Simulation summary

Task: estimate the r2SCAN result for perovskite YRuO<sub>3</sub>.
Answer: E(trial's own order) − E(lowest order found, collinear or not) 0.0 meV per magnetic atom, stabilisation energy of non-collinear magnetic order at fixed crystal structure 0.0 meV per magnetic atom, noncollinear stabilization energy relative to the most stable collinear configuration 0.0 meV per magnetic atom, energy gain of noncoplanar order over the lowest coplanar or collinear state 0.0 meV per magnetic atom, energy gain of the most stable spin configuration, collinear or otherwise, over ferromagnetic alignment 9 meV per magnetic atom and magnetisation μ₀M with spins free to rotate 0.00 T

Q: What does r2SCAN give for orthorhombic Mn<sub>3</sub>Fe<sub>3</sub>Ga<sub>2</sub> [#47]?
A: The magnetic moment is 0.00 μB per atom.

Task: estimate the r2SCAN result for tetragonal Mg<sub>2</sub>GeSiP<sub>4</sub> [#82].
Answer: density 2.64 g/cc, decomposition energy (negative if stable) 1 meV/atom and cohesive energy 3.65 eV/atom

Task: estimate the r2SCAN result for NaBiTi2O6 [R3].
Answer: formation enthalpy -2.64 eV/atom

Q: What does r2SCAN give for tetragonal Cu<sub>2</sub>InAlSe<sub>4</sub> [#82]?
A: The compression modulus is 66 GPa.

Task: estimate the r2SCAN result for monoclinic FeRhS<sub>4</sub> [#14].
Answer: density 5.54 g/cc, decomposition energy (negative if stable) 64 meV/atom, cohesive energy 4.13 eV/atom and total DOS at the Fermi energy 0.46 per eV per atom

Task: estimate the r2SCAN result for trigonal ordered ZnSe<sub>0.2</sub>S<sub>0.8</sub> [#156].
Answer: magnetic moment 0.00 μB per atom

Task: estimate the r2SCAN result for hexagonal Mn<sub>3</sub>Ni [#194].
Answer: density 7.16 g/cc, decomposition energy (negative if stable) 22 meV/atom, cohesive energy 3.71 eV/atom and total DOS at the Fermi energy 0.43 per eV per atom

Q: What does r2SCAN give for TbFe4Al8 [I4/mmm]?
A: The shear modulus is 89 GPa and the elastic modulus (E) is 214 GPa.

Task: estimate the r2SCAN result for defect chalcopyrite zinc selenogallate.
Answer: cell volume per atom 24.2 Å^3/atom

Q: What does r2SCAN give for the (2-1-12) surface plane of trigonal SrGeTeO<sub>6</sub> [#149]?
A: The surface formation energy is 1.03 J m-2.

Q: What does r2SCAN give for rock salt lead(II) telluride [#225]?
A: The proportion of the positive part of the thermal expansion coefficient α at room temperature cancelled by phonons with Grüneisen parameter γ < 0, from the r2SCAN functional is 0.00 %.

Q: What does r2SCAN+U give for monoclinic ZnCoSi<sub>2</sub>O<sub>6</sub> [#15]?
A: The formation enthalpy is -2.47 eV/atom.

Task: estimate the derived from the RPA on formation and cohesion (on r2SCAN's orbitals) result for NiP4 [P21/c].
Answer: RPA formation energy of the compound per P atom -0.24 eV

Task: estimate the HSE06+D3 result for chalcopyrite AgAlSe2 [I-42d].
Answer: computed band gap E<sub>g</sub> 2.44 eV
When it is measured, the band gap is 2.55 eV (chalcopyrite).

Task: estimate the diffusion Monte Carlo on cohesion (with LDA's fixed nodes) result for Ba3(AsO4)2 [R-3m].
Answer: atomisation energy per atom calculated with diffusion QMC 5.19 eV/atom

Q: What does HSE06 give for HfSn2F8 [C2/m]?
A: The computed band gap E<sub>g</sub> is 5.06 eV.

Task: estimate the r2SCAN result for orthorhombic Zr<sub>8</sub>FeRh<sub>3</sub> [#21].
Answer: compression modulus 122 GPa

Q: What does r2SCAN give for the (010) surface plane of orthorhombic tantalum monoboride (TaB) [#63] (a different cut)?
A: The work function Φ is 4.23 eV.
As measured, TaB (Cmcm) has a work function of 2.89 eV.

Q: What does r2SCAN give for cubic BZO [#221]?
A: The shear modulus is 101 GPa and the elastic modulus (E) is 250 GPa.
When it is measured, the shear modulus is 97.2 GPa (polycrystal, 96% dense, 298 K) and the Young's modulus is 243 GPa.

Q: What does r2SCAN give for monoclinic Ba<sub>3</sub>As<sub>14</sub> [#14]?
A: The density is 4.92 g/cc, the decomposition energy (negative if stable) is -15 meV/atom and the cohesive energy is 3.29 eV/atom.

Q: What does r2SCAN+rVV10 give for the (100) surface of Cs3SbS3 [P213]?
A: The surface formation energy is 0.25 J m-2.

Q: What does r2SCAN give for monoclinic MgAl<sub>4</sub>O<sub>7</sub> [#15]?
A: The cell volume per atom is 11.3 Å^3/atom.

Task: estimate the r2SCAN result for the (11-23) surface plane of hexagonal ScAuGe [#186].
Answer: surface formation energy 1.35 J m-2